DFT-LDA run on Fe1 P2 S6 V1 (space group C2, No. 5), +1% isotropic strain within the (001) plane finished: magnetic moment per atom = 0.10 μB per atom
GGA-PBEsol run on Cu3 Ir2 Ni1 (space group P-3m1, No. 164) finished: magnetic moment per atom = 0.18 μB per atom
r2SCAN meta-GGA run on NaFe4Sb12 (space group Im-3), +4.5% biaxial strain in the (001) plane finished: magnetic moment per atom = 0.21 μB per atom
GGA-PBEsol run on CuBr2 (copper dibromide), 2D form (remark: doubtful) finished: magnetic moment per atom = 0.00 μB per atom
DFT-LDA run on layered lithium nickel dioxide (space group R-3m, No. 166) finished: magnetic moment per atom = 0.25 μB per atom
GGA-PBEsol run on C2 Si2 Sn1 Ti1 (space group P3m1, No. 156) finished: magnetic moment per atom = 0.05 μB per atom
GGA-PBEsol run on Cu3Co (space group Imm2) finished: magnetic moment per atom = 0.30 μB per atom
DFT-LDA run on Mn4Bi3As (space group P-6m2) finished: magnetic moment per atom = 1.76 μB per atom
GGA-PBEsol run on La2FeAlO6 (space group R-3), +1% biaxial strain in the (0001) plane finished: magnetic moment per atom = 0.10 μB per atom
HSE06 hybrid DFT run on CoBrCl, sheet finished: magnetic moment per atom = 1.00 μB per atom
HSE06 hybrid DFT run on Al1 Ga1 Nd2 O6 (space group R-3, No. 148), +3% isotropic strain within the (0001) plane finished: magnetic moment per atom = 0.60 μB per atom
PW91 run on Co1 Fe2 Ni3 Pt2 (space group Pmm2, No. 25) finished: magnetic moment per atom = 1.29 μB per atom
r2SCAN meta-GGA run on B6 Ni20 Sn3 (space group Fm-3m, No. 225), uniaxially strained by -1.5% along [111] (remark: doubtful) finished: magnetic moment per atom = 0.03 μB per atom
PBE+U run on Ag2Ni2OF6 (space group Fd-3m) finished: magnetic moment per atom = 0.00 μB per atom
PBE+U run on AgCo2AsO4 (space group Pmn21) finished: magnetic moment per atom = 0.00 μB per atom
DFT-LDA run on HfTiV2O8 (space group Imm2) finished: magnetic moment per atom = 0.17 μB per atom
HSE06 hybrid DFT run on Br5 Cd2 Cl1 Fe1 (space group P3m1, No. 156) finished: magnetic moment per atom = 0.44 μB per atom
GGA-PBEsol run on Co1 Fe2 Pt1 (space group P-6m2, No. 187), using the Fe2CoNi cell parameters (remark: doubtful) finished: magnetic moment per atom = 1.19 μB per atom
r2SCAN meta-GGA run on MnFe2Al (space group I4/mmm) finished: magnetic moment per atom = 0.65 μB per atom; vs observed: MnFe2Al (Fm-3m): saturation moment per atom = 0.295 μB (spontaneous magnetisation)
WC run on Co1 Mn1 Ni1 Pd1 (space group Pmm2, No. 25), -2% isotropic strain within the (001) plane finished: magnetic moment per atom = 1.56 μB per atom
RPBE run on LiMnO2 (lithium manganese dioxide) (space group Fddd, No. 70), biaxially strained by -2.25% in the (001) plane, cell otherwise fixed finished: magnetic moment per atom = 0.00 μB per atom
PBE+U run on Ni7PbO12 (space group R-3) finished: magnetic moment per atom = 0.40 μB per atom
PBE+U run on Na2CrO3 (space group Fddd) finished: magnetic moment per atom = 0.00 μB per atom
DFT-LDA run on half-Heusler ErNiSb, -0.75% isotropic strain within the (001) plane finished: magnetic moment per atom = 0.92 μB per atom
r2SCAN meta-GGA run on FeSO4 (iron(II) sulphate) (space group Cmcm, No. 63), using the FeSeO4 cell parameters finished: magnetic moment per atom = 0.67 μB per atom
PBE+D2 run on Co6 Ge1 Si5 (space group Pmm2, No. 25) finished: magnetic moment per atom = 0.20 μB per atom
GGA-PBEsol run on Fe3GaB (space group Pm-3m) (remark: doubtful) finished: magnetic moment per atom = 0.82 μB per atom
r2SCAN meta-GGA run on B2 Cd1 Co2 O7 (space group R3c, No. 161) finished: magnetic moment per atom = 0.06 μB per atom
GGA-PBEsol run on C15 ZrMn2 (space group Fd-3m) finished: magnetic moment per atom = 0.47 μB per atom
PBE+U run on O4 Ti1 V1 (space group Pmn21, No. 31), +0.5% isotropic strain within the (001) plane finished: magnetic moment per atom = 0.17 μB per atom
GGA-PBE run on CaIrO3 (space group Cmcm), at 12 GPa (remark: doubtful) finished: magnetic moment per atom = 0.09 μB per atom; vs observed: CaIrO3 (Cmcm) at ambient pressure: saturation moment per atom = 0.008 μB (polycrystal, 5 K, SQUID magnetometry)
r2SCAN meta-GGA run on Ag2 Fe1 Ni1 O4 (space group C2/c, No. 15) finished: magnetic moment per atom = 0.42 μB per atom